Crystal & Symmetry & Case & expt. & Functional & Remark & Volume [Å³ per atom] \\
\hline
Hf4Zr4Mo3WIr4 & P-43m & +3% biaxial strain in the (001) plane & - & DFT-PBEsol & - & 18.0 \\
MoReS$_2$Se$_2$ & R3m, no. 160 & - & - & rev-vdW-DF2 & - & 18.8 \\
Al$_5$Mn$_4$Ni & P4/mmm, no. 123 & +2% biaxial strain parallel to (100) & - & PET-OMat-S (machine-learned potential) & - & 13.4 \\
CoNi$_5$Pt$_2$ & I4/mmm, no. 139 & under uniaxial strain of +1.5% in the [001] direction & - & EAM (force field) & - & 11.7 \\
Al$_2$Cd$_2$F$_2$GeO$_8$Si & C2, no. 5 & under uniaxial strain of -1.6% in the [010] direction & - & hybrid DFT (HSE06) & - & 10.9 \\
niobium monosulfide (NbS) & Fm$\bar{3}$m, no. 225 & - & NbS (P-6m2): volume = 15.55 Å³/atom (diffraction) & PET-MAD-S 1.6 (machine-learned potential) & - & 16.1 \\
Al$_4$CoNi$_2$Ta & P4/mmm, no. 123 & - & - & PET-OMat-S (machine-learned potential) & - & 13.3 \\
V$_6$W & R$\bar{3}$, no. 148 & - & - & DFT (r2SCAN) & - & 13.7 \\
rock-salt yttrium mononitride & Fm$\bar{3}$m, no. 225 & under uniaxial strain of +0.75% in the [001] direction & unstrained YN (Fm-3m): volume = 14.50 Å³/atom (diffraction) & DFT (r2SCAN) & - & 14.7 \\
InPd$_3$ & Pm$\bar{3}$m, no. 221 & - & - & DFT (r2SCAN) & - & 16.1 \\
C$_2$H$_8$MgN$_2$O$_4$S$_2$ & P2$_1$/c, no. 14 & 4 GPa & C2H8MgN2O4S2 (P21/c) at ambient pressure: volume = 12.83 Å³/atom (diffraction) & SevenNet-l3i5+D3(BJ) (machine-learned potential) & - & 10.0 \\
As$_3$B$_2$In$_2$N & Amm2, no. 38 & 3 GPa & - & DFT (r2SCAN) & - & 17.1 \\
Nd2AlNO3 & I4mm & - & volume = 12.28 Å³/atom (diffraction) & DFT-PBEsol & - & 11.9 \\
Bi$_2$UY & P4/mmm, no. 123 & - & - & PET-OMat-S (machine-learned potential) & - & 32.3 \\
Fe2WCSn & P4/mmm & +1% biaxial strain in the (001) plane & - & DFT (LDA) & - & 12.4 \\
SSe$_3$Sn$_5$Te & I4mm, no. 107 & under uniaxial strain of -1% in the [001] direction & - & PET-OMAD-S (machine-learned potential) & - & 26.7 \\
HfPbS$_3$ & R3c, no. 161 & - & HfPbS3 (Pnma): volume = 23.40 Å³/atom (diffraction) & DFT-PBEsol & - & 23.3 \\
silver bismuth disulfide (AgBiS$_2$) & R$\bar{3}$m, no. 166 & - & AgBiS2 (P-3m1): volume = 22.79 Å³/atom (diffraction) & SevenNet-0 (machine-learned potential) & - & 22.6 \\
ZrZnPbAl & Pmmm & -0.8% biaxial strain in the (001) plane & - & GAM & - & 19.7 \\
D022 TiAl3 & I4/mmm & - & - & EAM (force field) & doubtful: it relaxed to a cell whose proportions differ from the given one's by over 8% & 17.1 \\
Ba4Hf3TiO12 & Amm2 & - & - & DFT-PBEsol & - & 13.9 \\
Cd$_4$CuO$_5$ & I4/m, no. 87 & - & - & DFT-PBEsol & - & 12.3 \\
1T-palladium diselenide & - & - & PdSe2 (Pbca): volume = 21.20 Å³/atom (diffraction) & TM & - & 19.7 \\
Cu$_6$F$_8$Sr & R$\bar{3}$, no. 148 & +0.75% biaxial strain parallel to (0001) & - & DFT (r2SCAN) & - & 12.5 \\
CoPt & R$\bar{3}$m, no. 166 & 10 GPa & CoPt (P4/mmm) at ambient pressure: volume = 13.34 Å³/atom (diffraction) & EAM (force field) & - & 12.4 \\
SSn$_3$ & Pmm2, no. 25 & +1% biaxial strain parallel to (001) & - & PET-OMAD-S (machine-learned potential) & - & 26.1 \\
C10H4Br2N4S4 & P21/c & - & volume = 15.41 Å³/atom (296 K, diffraction) & rVV10 & - & 14.9 \\
AuK$_3$S$_2$ & R32, no. 155 & - & - & DFT (r2SCAN) & - & 39.9 \\
Ti2Co3NiAl10 & Amm2 & +0.8% uniaxial strain along [010] & - & hybrid DFT (HSE06) & - & 13.5 \\
SrB2S4 & R-3 & +3% biaxial strain in the (0001) plane & unstrained SrB2S4 (R-3): volume = 21.93 Å³/atom (diffraction) & hybrid DFT (HSE06) & - & 23.8 \\
ClRuTe & C2/m, no. 12 & - & - & rev-vdW-DF2 & - & 22.0 \\
Ag$_3$BaGa$_4$PdSr & I2$_1$2$_1$2$_1$, no. 24 & under uniaxial strain of +3% in the [001] direction & - & DFT (r2SCAN) & - & 22.3 \\